First-principles data

1. tetragonal Y2Rh (I4/mcm): r2SCAN volume 24.6 Å³/atom
2. LiBeAlN2 (P21/c): r2SCAN volume 9.1 Å³/atom
3. tetragonal Sr3CrO5 (I4cm): r²SCAN+U volume 14.8 Å³/atom
4. trigonal Cu2Cr5Se8 (P-3m1): r²SCAN+rVV10 volume 19.3 Å³/atom
5. tetragonal K2MgSnSe4 (I-42m): PBE volume 29.4 Å³/atom
6. tetragonal PtVO4 (I41md): r2SCAN volume 10.3 Å³/atom
7. ScCrTe3 (Fddd): r2SCAN volume 28.5 Å³/atom
8. monoclinic SrNi3O6 (C2/m): r²SCAN+rVV10 volume 12.0 Å³/atom
9. rhombohedral WTeO6 (R-3): r²SCAN+D4 volume 12.0 Å³/atom
10. monoclinic rhenium tetrafluoride (C2/m): r2SCAN volume 14.8 Å³/atom
11. tetragonal BaSrVO4 (P4/nmm): r²SCAN+U volume 14.3 Å³/atom
12. hexagonal barium aluminate (P-62c): r2SCAN volume 14.9 Å³/atom; vs experiment: BaAl2O4 (P6322): volume = 14.88 Å³/atom (diffraction)
13. tetragonal KYBe4N4 (P4/nbm): r²SCAN+rVV10 volume 11.6 Å³/atom
14. AcCl2F (P63/mmc): rev-vdW-DF2 volume 25.7 Å³/atom
15. La4Pt2CdAs3 (P3m1): r2SCAN volume 26.4 Å³/atom
16. tetragonal KSr2ClF4 (P4mm): r2SCAN volume 20.2 Å³/atom